* BaCuSF (P4/nmm): rVV10 average volume per atom 19.4 Å³ per atom
* PrFe4P12 (Im-3): hybrid DFT (HSE06) (remark: 4f moments left out) spin contribution to the Fe magnetic moment 0.11 μB
* wittichenite BiCu₃S₃: optB88-vdW (remark: without LO-TO splitting) highest-frequency Γ mode without LO–TO splitting 335 1/cm; vs expt.: BiCu3S3 (P212121): highest zone-centre phonon 331 cm⁻¹ (film, Raman)
* Pb₅S₂I₆ (C2/m, no. 12), on the r2SCAN+rVV10 structure: PBEsol-1/2 theoretical energy gap 2.88 eV; vs expt.: optical gap 2.0 eV (single crystal, 298 K, approximate value, reflectance)
* europium magnesium antimonide EuMg₂Sb₂ (P3̄m1, no. 164): DFT (r2SCAN) average volume per atom 29.5 Å³ per atom; vs expt.: volume 29.49 Å³/atom (diffraction)
* eta-TiNi₃: rVV10 aggregate shear modulus 97.4 GPa, isotropic modulus of elasticity E 250 GPa, isotropic Poisson's ratio 0.284, single-crystal elastic constant C11 336 GPa, single-crystal elastic constant C12 134 GPa, single-crystal elastic constant C13 110 GPa
* h-terbium indate: revTPSS lattice parameter a 6.330 Å, unit-cell edge length c 12.299 Å; vs expt.: a = 6.309, c = 12.307 Å (273 K, diffraction)
* ZnSnSb2 (I-42d), on the r2SCAN+rVV10 structure: r²SCAN+rVV10 with independent particles and G0W0's gap, where absorption reaches 1 per μm theoretical optical gap E_opt 0.57 eV; vs expt.: band gap 0.4 eV (chalcopyrite, 298 K)